compound	space group	case	lab value	functional	result
Al2In3PAs4	Cm	-	-	GGA-PBEsol	unit-cell parameter a 7.204 Å; lattice parameter b 4.160 Å; unit-cell parameter c 17.16 Å
Al2ScInO6	P2_1/c	-	-	GGA-PBEsol	unit-cell parameter a 5.128 Å; lattice parameter b 5.119 Å; unit-cell parameter c 9.659 Å; calculated density 4.763 g/cm³; avg. NN distance rNN 1.845 Å; angle β between the conventional lattice vectors a and c 121.6 degrees
Pb2SeS	P4/mmm	-	-	GGA-PBE	unit-cell parameter a 4.321 Å; unit-cell parameter c 6.105 Å; calculated density 7.655 g/cm³; avg. NN distance rNN 3.052 Å; minimum atomic pair distance r_min 3.052 Å
TaWS4	P-6m2	Nb substituting for Ta, 1 in 4	-	PBE+D3(BJ)	unit-cell parameter a 3.226 Å; unit-cell parameter c 12.02 Å; ⟨d⟩ from the doped site to its 6 NNs 2.453 Å; relative variation of the volume per atom -0.149 %
Ta2AsP	P-6m2	-	-	GGA-PBE	unit-cell parameter a 3.366 Å; unit-cell parameter c 6.832 Å; calculated density 11.59 g/cm³; avg. NN distance rNN 2.563 Å; minimum atomic pair distance r_min 2.539 Å
Al2Ga2As3P	Pm	Zn_Ga center (next to 2 As and 2 P), 1/8 substitution	-	GGA-PBEsol	unit-cell parameter a 6.540 Å; lattice parameter b 3.940 Å; unit-cell parameter c 6.853 Å; ⟨d⟩ from the doped site to its 4 NNs 2.408 Å; relative variation of the volume per atom -0.301 %
Ti4WC5	R-3m	Nb_Ti center (site 2 of 2), Nb doping level: 8.33%	-	GGA-PBE	unit-cell parameter a 3.072 Å; unit-cell parameter c 37.81 Å; ⟨d⟩ from the doped site to its 6 NNs 2.196 Å; relative variation of the volume per atom 0.704 %
AuPd	R-3m	In_Pd center, 1/16 substitution	-	GGA-PBE	unit-cell parameter a 2.881 Å; unit-cell parameter c 13.95 Å; ⟨d⟩ from the doped site to its 12 NNs 2.888 Å; relative variation of the volume per atom 0.805 %
InAgTe2	I-42d	-	a = 6.42, c = 12.59 Å (chalcopyrite, 298 K), density = 6.08 g/cm³ (chalcopyrite)	r²SCAN	unit-cell parameter a 6.515 Å; unit-cell parameter c 12.84 Å; calculated density 5.826 g/cm³; avg. NN distance rNN 2.801 Å; minimum atomic pair distance r_min 2.794 Å
ZnTe	F-43m	-	a = 6.101 Å (zincblende, 298 K), density = 5.641 g/cm³ (sphalerite type, 298 K, X-ray diffraction)	GGA-PBEsol	unit-cell parameter a 6.054 Å; calculated density 5.777 g/cm³; avg. NN distance rNN 2.621 Å; minimum atomic pair distance r_min 2.621 Å
Ge2SiN4	I-42d	-	-	r²SCAN	unit-cell parameter a 6.728 Å; unit-cell parameter c 6.610 Å
cubic perovskite RuBaO3	-	-	a = 4.006 Å (powder X-ray diffraction)	GGA-PBE	unit-cell parameter a 4.037 Å; calculated density 7.228 g/cm³; avg. NN distance rNN 2.186 Å; avg. distance from Ru to its 6 NNs 2.019 Å
C54 TiSi2	Fddd	Ta_Ti center, 1/12 substitution	-	GGA-PBE	unit-cell parameter a 4.811 Å; lattice parameter b 8.269 Å; unit-cell parameter c 8.568 Å; ⟨d⟩ from the doped site to its 10 NNs 2.708 Å; relative variation of the volume per atom 0.290 %
monoclinic As2Te3	-	-	a = 14.4 Å (300 K, on the paper's own axes), density = 6.25 g/cm³ (monoclinic)	r²SCAN+D3(BJ)	unit-cell parameter a 14.56 Å; lattice parameter b 4.019 Å; unit-cell parameter c 9.953 Å; calculated density 6.099 g/cm³; avg. NN distance rNN 2.706 Å; angle β between the conventional lattice vectors a and c 95.02 degrees
PbGeSTe	R3m	-	-	r²SCAN	unit-cell parameter a 4.195 Å; unit-cell parameter c 21.91 Å
CsRb3IrCuC4	P3m1	-	-	GGA-PBEsol	unit-cell parameter a 5.452 Å; unit-cell parameter c 10.10 Å; calculated density 4.429 g/cm³; avg. NN distance rNN 2.167 Å; minimum atomic pair distance r_min 1.284 Å